Simulation summary

We ran DFT (PBEsol) on Cs2Au2Zn2TeSe3 (Cm) and found that its average volume per atom is 29.4 Å3/atom.
We ran r2SCAN meta-GGA on ordered Rb0.5Li2.5Bi (No. 156) and found that its average volume per atom is 27.6 Å3/atom.
When ordered Sr0.5Ca0.5RuSi (No. 99) is calculated with HSEsol, the average volume per atom is 21.1 Å3/atom.
Experiment gives CF4 (C2/c) a volume of 13.32 Å³/atom (diffraction). When α-CF4 (C2/c) is calculated with r2SCAN+D3(BJ), the average volume per atom is 12.6 Å3/atom.